Computed values

Task: estimate the DFT (PBEsol) result for the (100) surface plane of TiNbP$_{2}$ (Imm2) (film thickness 6.6 Å).
Answer: E$_{vac}$ − E$_{F}$ 4.7 eV

Q: What does DFT (PBEsol) give for the (100) surface plane of LiLaBi$_{2}$ (P4/nmm) (film thickness 9.1 Å)?
A: The mean nearest-neighbor separation is 2.925 Å, the slab thickness d between the centres of the outermost atoms is 6.852 Å and the smallest interatomic separation is 2.609 Å.

Q: What does revTPSS give for neutral interstitial Se (Se$_\text{i}$) in WMoSe$_{4}$ (C2/m) (24-atom supercell, referenced to the pure elements) (remark: doubtful: it includes the strain energy of another functional's geometry)?
A: The E$_{f}$ is 3.1 eV.

Q: What does r2SCAN meta-GGA give for the (010) surface plane of Ti$_{5}$VC$_{6}$ (C2/m) (film thickness 13.6 Å)?
A: The E$_{vac}$ − E$_{F}$ is 3.7 eV.

Task: estimate the EAM (force field) result for the (100) surface plane of Co$_{2}$NiAl (I4/mmm) (film thickness 5.3 Å).
Answer: surface energy per unit area 1.7 J m⁻²

Task: estimate the vdW-DF2 result for the (101) surface plane of copper monoxide (CuO) (P4$_{2}$/mmc) (film thickness 5.0 Å) (remark: doubtful: it includes the strain energy of another functional's geometry).
Answer: surface energy per unit area 0.6 J m⁻²

Q: What does PET-OMat-S (machine-learned potential) give for a neutral vacant Sb site (VSb) (next to 4 S and 2 Te) in a sheet of Sb$_{4}$S$_{3}$Te$_{3}$ (20-atom supercell, referenced to the pure elements)?
A: The E$_{f}$ is 1.6 eV.

Q: What does PBE0@PBE give for the (110) surface plane of rock-salt lead monotelluride (film thickness 11.6 Å)?
A: The calculated minimum direct energy gap is 1.458 eV.
Measurements on bulk PbTe (rocksalt, Fm-3m) find a smallest direct gap of 0.32 eV (300 K).

Task: estimate the PBE+D3 result for the (010) surface plane of Li$_{2}$Ga$_{2}$Se$_{3}$S (Cm) (film thickness 3.9 Å).
Answer: IP 6.4 eV

Task: estimate the PBE0@PBE result for the (110) surface plane of InAlN$_{2}$ (I$\bar{4}$2d) (film thickness 10.1 Å).
Answer: calculated E$_{gap}$ 2.7 eV
Experimentally, Al0.5In0.5N (alloy, wurtzite, P63mc) has an optical gap of 2.56 eV (film, sputtered on sapphire, degenerate n-type 10^20-10^21 cm-3, Burstein-Moss shifted).

Task: estimate the DFT (PBEsol) result for P on the S site (PS) in Zn$_{6}$SSe$_{5}$ (P3m1) (1 in every 4 substituted).
Answer: lattice parameter along the a axis 3.941 Å, cell parameter along the c axis 19.48 Å, average distance from the dopant site to its 4 nearest neighbors 2.311 Å and volume change per atom 0.004 %

Task: estimate the rigid-ion Morse (force field) result for the (001) surface plane of SnGeO$_{4}$ (P2/c) (film thickness 7.6 Å).
Answer: surface energy per unit area 2.0 J m⁻²

Task: estimate the DFT (PBEsol) result for a two-dimensional (2D) nanosheet of WMoTe$_{4}$.
Answer: E$_{vac}$ − E$_{F}$ 4.4 eV

Q: What does PBE+D3(BJ) give for the (001) surface plane of Mg$_{2}$ZnO$_{3}$ (Immm) (film thickness 18.1 Å) (remark: doubtful: it includes the strain energy of another functional's geometry)?
A: The surface energy per unit area is 2.5 J m⁻².

Task: estimate the DFT (PBEsol) result for a neutral vacant Si site (VSi) (site 3 of 4) in GeSi$_{4}$C (P3m1) (supercell of 24 atoms).
Answer: DOS within ~0.4 eV of E$_{F}$ 0.225 states/eV per atom

Task: estimate the rev-vdW-DF2 result for a two-dimensional (2D) nanosheet of beta-zirconium chloronitride (thickness 1 layer).
Answer: IP 6.9 eV

Task: estimate the PBE+D3(BJ) result for the (11-20) surface of AgGaSeTe (P3m1) (3.8 Å film).
Answer: IP 5.7 eV

Task: estimate the PBE+D3 result for the (11$\bar{2}$0) surface plane of NaGeN (P6$_{3}$mc) (film thickness 6.2 Å).
Answer: EA 2.1 eV

Task: estimate the r2SCAN meta-GGA result for the (111) surface plane of cesium hexabromoselenate(IV) (Cs$_{2}$SeBr$_{6}$) (Fm$\bar{3}$m) (film thickness 12.3 Å).
Answer: EA 4.2 eV

Q: What does DFT (PBEsol) give for F on the O site (FO) in a sheet of tin(II) oxide (SnO) (25% F doping)?
A: The E$_{vac}$ − E$_{F}$ is 3.1 eV.

Task: estimate the r2SCAN meta-GGA result for Sn on the Ga site (SnGa) in AlGa$_{3}$Sb$_{4}$ (P$\bar{4}$3m) (1 in every 12 substituted).
Answer: lattice parameter along the a axis 6.195 Å, average distance from the dopant site to its 4 nearest neighbors 2.853 Å and volume change per atom 2.316 %

Task: estimate the DFT (PBEsol) result for Al substituting for Ti in TiO2 (I41/amd) (under +2.4% of biaxial strain in the (001) plane, 1 in 8).
Answer: calculated widest band gap in the vicinity of the Fermi level 3.216 eV and calculated HOMO-LUMO gap 0.000 eV
Measurements on undoped TiO2 (phase not stated) find a band gap of 3.0 eV (bulk).

Q: What does DFT-LDA give for Ge5STe4 (Cm)?
A: The orientationally averaged effective hole mass (harmonic average) is 0.060 m_e.

Q: What does DFT-LDA give for the (11$\bar{2}$0) surface plane of InGa$_{2}$Al$_{2}$Sb$_{5}$ (R3m) (film thickness 4.5 Å)?
A: The EA is 4.0 eV.

Q: What does DFT (PBEsol) give for the (010) surface plane of InGaN$_{2}$ (Pmc2$_{1}$) (film thickness 5.8 Å)?
A: The calculated E$_{gap}$ is 1.0 eV.
When In0.5Ga0.5N (alloy, wurtzite, P63mc) is measured, the band gap is 1.75 eV (film, 295 K, optical absorption).

Task: estimate the DFT (PBEsol) result for AlSn$_{7}$Te$_{8}$ (I4/mmm) (distant pair).
Answer: shortest Al···Al pair distance d$_{min}$ 6.247 Å

Q: What does SevenNet-l3i5 (machine-learned potential) give for the (100) surface plane of platinum digermanide (PtGe$_{2}$) (Pnnm) (film thickness 11.6 Å)?
A: The surface energy per unit area is 1.2 J m⁻².

Task: estimate the PET-MAD-S 1.6 (machine-learned potential) result for InAlPAs (R3m).
Answer: atomic volume 24 Å³ per atom

Task: estimate the DFT (PBE) result for the (100) surface plane of NbWO$_{4}$ (P$\bar{4}$2$_{1}$m) (film thickness 7.4 Å) (remark: doubtful: it includes the strain energy of another functional's geometry).
Answer: surface energy per unit area 1.2 J m⁻²

Q: What does DFT-LDA give for the (11$\bar{2}$0) surface plane of SrMn$_{2}$P$_{2}$ (P$\bar{3}$m1) (film thickness 7.5 Å)?
A: The DOS within ~0.2 eV of E$_{F}$ is 0.656 states/eV per atom, the spin polarization P close to the Fermi level is 9.11 % and the largest atomic spin magnetic moment is 2.425 μ_B.

Q: What does MACE-MPA-0 (machine-learned potential) give for Ag$_{2}$ZnSiSe$_{4}$ (I$\bar{4}$)?
A: The second-order elastic constant C$_{44}$ is 14.54 GPa, the Voigt-Reuss-Hill Poisson ratio ν$_{VRH}$ is 0.374, the speed of sound (longitudinal, polycrystalline) is 3.595 km s⁻¹, the polycrystalline transverse sound velocity is 1.614 km s⁻¹ and the Debye temperature Θ$_{D}$ from the average sound velocity is 185.6 K.

Q: What does r2SCAN meta-GGA give for N on the O site (NO) (2-fold site) in kalsilite (KAlSiO$_{4}$) (P6$_{3}$) (4.17% N doping)?
A: The total spin moment m$_{s}$ of the cell is 1.002 μ_B.